Computed values

Q: What does r2SCAN give for SmZn$_{3}$N$_{3}$ in P3m1?
A: The mass density is 6.49 g/cm^3 and the energy relative to competing phases is 61 meV per atom.

Q: What does r²SCAN+rVV10 give for Pb$_{2}$AlAsO$_{6}$ in R3?
A: The mass density is 6.88 g/cm^3, the energy relative to competing phases is 47 meV per atom and the atomization energy per atom is 4.91 eV/atom.

Q: What does PBE give for CaPd2In in Fm-3m?
A: The mass density is 7.79 g/cm^3, the energy relative to competing phases is 9 meV per atom, the atomization energy per atom is 3.56 eV/atom and the electronic density of states at the Fermi level N(E$_{F}$) is 0.50 per eV per atom.

Task: estimate the r2SCAN result for Cs$_{3}$AuO in P6$_{3}$/mmc.
Answer: magnetic moment per atom 0.00 μB/atom

Q: What does r2SCAN give for MnRhAl$_{2}$ in I4/mmm?
A: The calculated band gap is 0.00 eV.

Task: estimate the r²SCAN+D4 result for GeICl in P3m1.
Answer: calculated offset of the lowest direct gap above the band gap E$_{g}$ in a free-standing single layer 0.35 eV, monolayer ionization potential 6.69 eV, ΔE$_{vac}$ across an isolated layer 0.71 eV, calculated bandgap difference ΔE$_{g}$ (isolated layer minus bulk crystal) 0.24 eV and areal magnetization of an isolated monolayer 0 μB per nm²

Task: estimate the r2SCAN result for LiBePO4 in Pc.
Answer: mass density 2.66 g/cm^3, energy relative to competing phases 12 meV per atom and atomization energy per atom 5.56 eV/atom

Task: estimate the PBE result for KSbSiS$_{4}$ in P2$_{1}$.
Answer: mass density 2.65 g/cm^3, energy relative to competing phases -28 meV per atom and atomization energy per atom 3.66 eV/atom

Q: What does rev-vdW-DF2 give for Li$_{2}$Ba$_{2}$YN$_{3}$ in P3m1?
A: The mass density is 4.81 g/cm^3, the energy relative to competing phases is 95 meV per atom and the electronic density of states at the Fermi level N(E$_{F}$) is 0.17 per eV per atom.

Q: What does r2SCAN give for BaSr$_{2}$S$_{4}$ in Immm?
A: The mass density is 3.61 g/cm^3, the energy relative to competing phases is 79 meV per atom and the atomization energy per atom is 4.54 eV/atom.

Task: estimate the r2SCAN result for Na$_{2}$ZrSnS$_{4}$ in Cmmm.
Answer: volume 21.3 Å³ per atom

Task: estimate the HSE06 result for Li$_{2}$WO$_{4}$(IV).
Answer: volume 10.4 Å³ per atom
Experiment gives it a volume of 10.36 Å³/atom (diffraction).

Task: estimate the r²SCAN+rVV10 result for LiLaZnAs$_{2}$ in P3m1.
Answer: magnetic moment per atom 0.00 μB/atom

Q: What does r2SCAN give for Gd$_{4}$Mg$_{2}$Ni$_{2}$Ag in Cmmm?
A: The energy relative to competing phases is 24 meV per atom and the electronic density of states at the Fermi level N(E$_{F}$) is 0.87 per eV per atom.

Task: estimate the r²SCAN+U result for RbVI$_{3}$ in P6$_{3}$/mmc.
Answer: mass density 4.38 g/cm^3 and energy relative to competing phases 9 meV per atom

Q: What does PBE give for Rb$_{2}$Li$_{4}$Ba$_{3}$H$_{11}$ in I4/mmm?
A: The mass density is 3.06 g/cm^3, the energy relative to competing phases is 27 meV per atom, the atomization energy per atom is 2.35 eV/atom and the electronic density of states at the Fermi level N(E$_{F}$) is 0.05 per eV per atom.

Q: What does r²SCAN+U give for LaMoO$_{3}$ in Pnma?
A: The largest local moment is 1.67 Bohr magnetons, the saturation magnetization is 0.00 T and the energy of the lowest non-ferromagnetic order relative to the ferromagnetic state is -89 meV per magnetic atom.

Task: estimate the r2SCAN result for MnCuAl2 in P4/mmm.
Answer: largest local moment 3.05 Bohr magnetons, saturation magnetization 0.00 T, absolute value of the spin polarization at E$_{F}$ 0.0 % and energy of the lowest non-ferromagnetic order relative to the ferromagnetic state -22 meV per magnetic atom

Q: What does HSE06 give for Cs2Zn3TeS3 in C2/m?
A: The calculated smallest direct band-gap energy E$_{g}$,dir is 1.97 eV.

Task: estimate the r2SCAN result for La$_{3}$FeN$_{5}$ in I4/mcm.
Answer: ΔE$_{f}$ -1.10 eV/atom

Q: What does PBE give for Na$_{4}$SiO$_{4}$ in P$\bar{4}$2$_{1}$c?
A: The calculated smallest direct band-gap energy E$_{g}$,dir is 3.14 eV.

Task: estimate the r2SCAN result for SrBr$_{2}$ in P2$_{1}$/m.
Answer: magnetic moment per atom 0.00 μB/atom

Q: What does r²SCAN+U+rVV10 give for Cs2FeAuCl6 in I4/mmm?
A: The transport spin polarization for the optimal current direction is 0.0 %, the largest altermagnetic band splitting is 0.00 eV and the avg. altermagnetic splitting ΔE$_{avg}$ is 0.000 eV.

Q: What does r2SCAN give for Eu2MgH6 in P-3m1?
A: The largest local moment is 6.70 Bohr magnetons, the saturation magnetization is 1.60 T and the energy of the lowest non-ferromagnetic order relative to the ferromagnetic state is 17 meV per magnetic atom.

Task: estimate the HSE06 result for Cu$_{2}$Mn$_{3}$Te$_{4}$ in P$\bar{4}$2m.
Answer: calculated smallest direct band-gap energy E$_{g}$,dir 1.83 eV

Task: estimate the DD-RSH-CAM with spin-orbit coupling result for Ba$_{2}$PBr in Fd$\bar{3}$m.
Answer: calculated band gap 2.23 eV

Q: What does r2SCAN give for AgPN$_{2}$ in I$\bar{4}$2d?
A: The mass density is 6.28 g/cm^3, the energy relative to competing phases is 114 meV per atom and the atomization energy per atom is 4.13 eV/atom.

Q: What does HSE06 give for Cs$_{3}$Sb$_{2}$Br$_{9}$ in P$\bar{3}$m1?
A: The calculated band gap is 2.38 eV.
When it is measured, the optical gap is 2.5 eV (layered vacancy-ordered perovskite, powder, UV-vis reflectance).

Q: What does r²SCAN+rVV10 give for K$_{2}$Al$_{2}$As$_{2}$O$_{7}$ in R$\bar{3}$m?
A: The B$_{0}$ is 60 GPa.

Q: What does r2SCAN give for Mo$_{2}$H in P$\bar{3}$m1?
A: The ΔE$_{f}$ is 0.22 eV/atom.

Task: estimate the PBE result for VFeSb in P-3m1 (no spin).
Answer: volume 14.9 Å³ per atom

Task: estimate the r²SCAN+rVV10 result for MnAs$_{2}$Se$_{2}$S$_{2}$ in C2/c.
Answer: magnetic moment per atom 0.00 μB/atom